LiMo3O4(PO4)3 (P-1): calculated and measured properties

Volume. Calculations give 12.84 Å³/atom with r2SCAN+U. In the lab it is 12.80 Å³/atom (diffraction).